Formula & Space group & System & Theory & Remark & Result & measured \\
\hline
MgAu2Sn & #225 & (110) slab, 9.5 Å thick film & MACE-MPA-0 (machine-learned potential) & - & surface energy 0.43 J/m² & - \\
Fe5Pt5Pd2 & - & slab model of the (100) surface, ~12 Å thick, indexed on the ordered crystal's axes, outermost Fe replaced by Mn & PBEsol & - & mean distance to the nearest neighbour 2.594 Å; height between the outermost atoms 10.77 Å; distance from a replaced site to the nearest atom of the rest of the film 2.616 Å & - \\
Ti3AlO & #63 & Al_Ti^× defect (15-fold site), relative to the pure elements, supercell of 30 atoms & LDA & doubtful: it includes the strain energy of another functional's geometry & formation energy 1.09 eV & - \\
CuBS2 & #122 & Ge_Cu defect, sublattice concentration 1/8 & r2SCAN & - & lattice constant a 5.107 Å; lattice constant c 8.881 Å; mean distance from the doped site to its 4 nearest neighbours 2.479 Å; change in volume per atom 2.954 % & - \\
Y4SnSbS2 & #10 & - & HSE06 & - & volume 25.4 Å³ per atom & - \\
beta-zinc molybdate & - & Ge_O defect (2-fold site), dopant: Ge, 6.25% & r2SCAN+D3(BJ) & doubtful: differences from other cells or methods may come from unequal k-meshes, smearings or other settings & largest spin moment on one atom 1.096 μB & - \\
B2 PtAl & - & - & r2SCAN & - & theoretical band gap 0.00 eV & PtAl (P213): band gap 0 eV (a metal, no gap) \\
CoCuAl5 & #160 & (11-20) slab, 7.0 Å thick film & PBEsol & - & density of states within about 0.2 eV of the Fermi level 0.563 states/eV per atom; spin polarisation near the Fermi level -17.45 %; largest spin moment on one atom 1.178 μB & - \\
Hf2Zr3NbN6 & P4mm & C substituting for N (next to 1 Hf and 5 Zr), 16.7% C & PBEsol & - & density of states within about 0.4 eV of the Fermi level 0.291 states/eV per atom & - \\
HfZrTi2As2 & I4mm & (100) surface, 7.5 Å film & PBEsol & - & density of states within about 0.2 eV of the Fermi level 1.067 states/eV per atom & - \\
ordered CuIn0.5Al0.5Te2 & #82 & (100) slab, 6.1 Å thick film & PBEsol+D3(BJ) & doubtful: it includes the strain energy of another functional's geometry & surface energy 0.82 J/m² & - \\
LaNi2Al5 & #71 & - & PBEsol & - & density of states within about 0.2 eV of the Fermi level 0.341 states/eV per atom & - \\
LaPd4ZnAl2 & #166 & Cd_Zn defect, sublattice concentration 1/4 & OFR2 & - & density of states within about 0.4 eV of the Fermi level 0.463 states/eV per atom & - \\
InSnI3 & #12 & - & r2SCAN+SOC & doubtful: it includes the strain energy of another functional's geometry & formation energy -0.64 eV per atom & - \\
Ta5S8 & #12 & 2D slab, layer number N = 1 & rev-vdW-DF2 & - & cleavage energy 0.44 J/m² & - \\
Sn4Ge9Si3 & P1 & - & N12 & - & theoretical gap between filled and empty levels 0.086 eV & - \\
HgIn4As4Se & #160 & (11-20) slab, 6.5 Å thick film & AM05 & - & ionization energy 4.97 eV & - \\
lutetium orthovanadate & - & slab model of the (001) surface, ~8 Å thick, indexed on the ordered crystal's axes, outermost O replaced by Se & HSE12s & - & magnetic moment 0.17 μB per atom & - \\
famatinite Cu3SbS4 & #121 & N_S defect, dopant: N, 25% & r2SCAN & - & density of states within about 0.4 eV of the Fermi level 0.502 states/eV per atom & - \\
ZrIr7 & Fm-3m & neutral Ir vacancy (next to 10 Ir and 2 Zr), 32-atom cell, Ir-rich & r2SCAN & doubtful & formation energy 2.08 eV & - \\
Ba3Ru2NiO9 & #164 & Re_Ru defect, sublattice concentration 1/4 & r2SCAN-L & not the ground state; doubtful: it includes the strain energy of another functional's geometry & substitution energy -2.21 eV & - \\
Mn2GeI6 & #162 & - & PBEsol+DMFT & not the ground state & largest lasting moment of a d shell in the paramagnet 4.876 μB; largest instantaneous moment of a d shell 4.888 μB & - \\
TaMoS4 & #51 & 2D slab, layer count 3 & vdW-DF-cx & - & work function 6.10 eV & - \\
Ti2Nb & - & (001) film, about 13 Å thick & PBEsol & - & lattice constant a 3.393 Å; mean distance to the nearest neighbour 2.772 Å; height between the outermost atoms 11.52 Å & - \\
Hf2Co3Si4 & #14 & (001) slab, 4.8 Å thick film & r2SCAN & - & surface energy 2.36 J/m² & - \\
CuSbSnS4 & Imma & neutral S interstitial, 28-atom cell & PBEsol & - & density of states within about 0.4 eV of the Fermi level 0.159 states/eV per atom & - \\
Zr3N2 & Immm & - & r2SCAN+SOC & - & volume 14.7 Å³ per atom & - \\
ordered In0.6Al0.4As & #119 & Ge_In defect (site 2 of 2), sublattice concentration 1/9 & r2SCAN+D3(BJ) & - & substitution energy 1.53 eV & - \\
RbHS & R3m & - & HSE06 & - & theoretical widest gap near the Fermi level 4.264 eV; theoretical gap between filled and empty levels 4.264 eV & - \\
NbSnS2Se2 & P-3m1 & V substituting for Sn, 1 in 4 & r2SCAN & doubtful & spin polarisation near the Fermi level 35.59 %; net spin moment of the cell 3.602 μB & - \\
MgTiZn & #129 & Ca_Mg defect, sublattice concentration 1/8 & HSE12s & - & density of states within about 0.4 eV of the Fermi level 0.537 states/eV per atom & - \\
NaZr2TiF11 & C2/m & neutral F vacancy (site 2 of 5), 30-atom cell, from the pure elements & SevenNet-0 (machine-learned potential) & - & formation energy 5.68 eV & - \\